{"compound": "Ti₃S₅Te", "space_group": "No. 156", "system": "neutral O interstitial, periodic cell with 36 atoms", "method": "r²SCAN+D3(BJ)", "DOS within ~0.4 eV of EF [states/eV per atom]": 0.331}
{"compound": "HfZr₂Ni₄Ge₂Si₂", "space_group": "No. 71", "method": "vdW-DF-C09", "remark": "doubtful: it includes the strain energy of another functional's geometry", "formation energy [eV per atom]": -0.85}
{"compound": "CaLa₃Bi₄", "space_group": "No. 221", "system": "Sr incorporated on the La sublattice, 1 in every 12 substituted", "method": "PBEsol", "DOS within ~0.4 eV of EF [states/eV per atom]": 0.799}
{"compound": "Hf₂ZrS₂Se₄", "space_group": "No. 164", "system": "Ta incorporated on the Zr sublattice, 1 in every 4 substituted", "method": "HLE17", "remark": "doubtful", "net spin magnetisation per cell [Bohr magnetons]": 1, "max. atomic spin moment ms [Bohr magnetons]": 0.586}
{"compound": "Hf₆CrSnPb", "space_group": "No. 174", "method": "rSCAN", "remark": "doubtful: it includes the strain energy of another functional's geometry", "ΔH_mix relative to Hf₆CrSn₂ (P6̄2m) and Hf₆CrPb₂ (P6̄2m) [meV atom⁻¹]": -0.304}
{"compound": "CsScS₂", "space_group": "No. 160", "method": "PET-OMat-S (machine-learned potential)", "C44 [GPa]": 20.86, "Poisson's ratio (Voigt–Reuss–Hill average)": 0.264, "aggregate compressional wave velocity VP [km/s]": 4.549, "S-wave velocity of the polycrystalline material [km/s]": 2.578, "Debye temperature from elastic constants [K]": 287.0}
{"compound": "Ba5Pd2Bi", "space_group": "Fmmm", "method": "r²SCAN", "DOS within ~0.4 eV of EF [states/eV per atom]": 0.801}
{"compound": "Ti₄Al₅(110) surface", "space_group": "No. 139", "system": "12.2-Å-thick slab", "method": "r²SCAN", "mean nearest-neighbour distance [Å]": 2.726, "extent of the slab's atomic coordinates along the surface normal [Å]": 10.28, "minimum distance between any two atoms [Å]": 2.689}
{"compound": "SrMgCu₂Si₂", "space_group": "No. 164", "system": "neutral H interstitial, periodic cell with 24 atoms", "method": "WC", "DOS within ~0.4 eV of EF [states/eV per atom]": 0.356}
{"compound": "Co₂Pd₃Ni", "space_group": "No. 1", "method": "HSE06", "DOS within ~0.4 eV of EF [states/eV per atom]": 0.317, "spin polarization near EF [%]": -30.55, "max. atomic spin moment ms [Bohr magnetons]": 2.300}
{"compound": "L12 VPd₃", "system": "Ni incorporated on the Pd sublattice, 1 in every 24 substituted", "method": "r²SCAN", "remark": "doubtful: the cells may differ in a second way, such as a distortion that only some of them made, so their differences needn't come from the stated change", "substitution energy [eV]": 0.12}
{"compound": "Fe2CoPt3Ni2", "space_group": "Pmmm", "system": "Al substituting for Fe, 1 in 8", "method": "r²SCAN", "DOS within ~0.4 eV of EF [states/eV per atom]": 0.450, "spin polarization near EF [%]": -39.47, "net spin magnetisation per cell [Bohr magnetons]": 40.73, "max. atomic spin moment ms [Bohr magnetons]": 3.370}
{"compound": "spinel FeV₂O₄", "system": "Cd incorporated on the vanadium sublattice, 1 in every 8 substituted", "method": "PBEsol", "DOS within ~0.4 eV of EF [states/eV per atom]": 0.692, "spin polarization near EF [%]": -91.22, "net spin magnetisation per cell [Bohr magnetons]": 3, "max. atomic spin moment ms [Bohr magnetons]": 3.198}
{"compound": "CaCu₆O₈", "space_group": "No. 225", "system": "N incorporated on the O sublattice, 1 in every 32 substituted", "method": "r²SCAN", "substitution energy [eV]": 3.51}
{"compound": "Sn₂BiSb₃Te₈", "space_group": "No. 8", "method": "optB88-vdW", "calculated widest band gap in the vicinity of the Fermi level [eV]": 0.321, "calculated occupied-unoccupied gap [eV]": 0.321}
{"compound": "MnFe2ZnN", "space_group": "P4/mmm", "method": "HSEsol", "DOS within ~0.4 eV of EF [states/eV per atom]": 0.259, "spin polarization near EF [%]": -54.37, "max. atomic spin moment ms [Bohr magnetons]": 3.436}
{"compound": "Pd₈Zn₂Sb", "space_group": "No. 12", "method": "PBEsol", "K0 [GPa]": 176}
{"compound": "CaRhCu₄", "space_group": "No. 216", "system": "neutral Ca vacancy defect, 24 atoms per supercell, pure elements as reference", "method": "r²SCAN", "defect formation enthalpy ΔHf [eV]": 3.03}
{"compound": "Sc₂InSe", "space_group": "No. 194", "system": "Cd incorporated on the In sublattice, 1 in every 8 substituted", "method": "r²SCAN", "DOS within ~0.4 eV of EF [states/eV per atom]": 0.575}
{"compound": "HfTiMo2N2", "space_group": "Pm", "system": "neutral Hf interstitial, 24-atom cell, from the pure elements", "method": "r²SCAN", "defect formation enthalpy ΔHf [eV]": 7.21}
{"compound": "rhombohedral LaGaO₃", "system": "Ta incorporated on the La sublattice, 1 in every 8 substituted", "method": "HSE06", "calculated widest band gap in the vicinity of the Fermi level [eV]": 3.866, "calculated occupied-unoccupied gap [eV]": 1.144, "net spin magnetisation per cell [Bohr magnetons]": 2, "max. atomic spin moment ms [Bohr magnetons]": 1.380, "observed": "undoped LaGaO3 (Pnma): band gap 4.4 eV"}
{"compound": "YBiO₂Se", "space_group": "No. 63", "method": "SG4", "mean atomic volume [Å3/atom]": 17.5}
{"compound": "KC2N2Br", "space_group": "C2/m", "method": "PBEsol", "mean atomic volume [Å3/atom]": 24.2}
{"compound": "PdAuBi₄(010) surface", "space_group": "No. 14", "system": "6.8-Å-thick slab", "method": "PBEsol", "electron work function [eV]": 4.18}
{"compound": "Ir3RhP8", "space_group": "P1", "method": "HSE06", "median optical transition energy E_med [eV]": 5.156, "ΔH_mix relative to RhP₂ (P21/c) and IrP₂ (P21/c) [meV atom⁻¹]": -0.514}
{"compound": "Zr2Cu3AgSi4", "space_group": "C222", "method": "PBEsol", "remark": "doubtful: it relaxed to a cell whose proportions differ from the given one's by over 8%", "calculated bandgap [eV]": 0.00}
{"compound": "Bi₂Se₃", "space_group": "No. 167", "method": "HSE06", "formation energy [eV per atom]": -0.33, "observed": "Bi2Se3 (R-3m): formation enthalpy -139.6 kJ/mol (powder, 298 K, EMF of concentration cells)"}
{"compound": "Ag2GaS3", "space_group": "Cc", "system": "(010) surface, 12.0 Å film", "method": "r²SCAN", "mean nearest-neighbour distance [Å]": 2.312, "extent of the slab's atomic coordinates along the surface normal [Å]": 10.61, "minimum distance between any two atoms [Å]": 2.181}
{"compound": "Ta₈Nb₅(100) surface", "space_group": "No. 2", "system": "15.7-Å-thick slab", "method": "r²SCAN", "DOS within ~0.2 eV of EF [states/eV per atom]": 1.220}
{"compound": "Mg₂Cd₃S₄Te", "space_group": "No. 119", "system": "Ga incorporated on the Cd sublattice (next to 4 S), 1 in every 15 substituted", "method": "r²SCAN+D3(BJ)", "calculated widest band gap in the vicinity of the Fermi level [eV]": 1.092, "calculated occupied-unoccupied gap [eV]": 0.000}
{"compound": "Mg₂YSi₂", "space_group": "No. 10", "system": "As incorporated on the Si sublattice, 1 in every 12 substituted", "method": "r²SCAN", "lattice parameter a [Å]": 4.183, "lattice constant b [Å]": 4.174, "unit cell dimension c [Å]": 5.765, "mean dopant–nearest-neighbour distance [Å]": 2.341, "change in average atomic volume [%]": 0.201}
{"compound": "Hg3ZrS2Cl6", "space_group": "P21/c", "method": "PBEsol", "lattice parameter a [Å]": 6.739, "lattice constant b [Å]": 7.481, "unit cell dimension c [Å]": 12.92, "observed": "a = 6.622, c = 12.908 Å (diffraction, on the paper's own axes)"}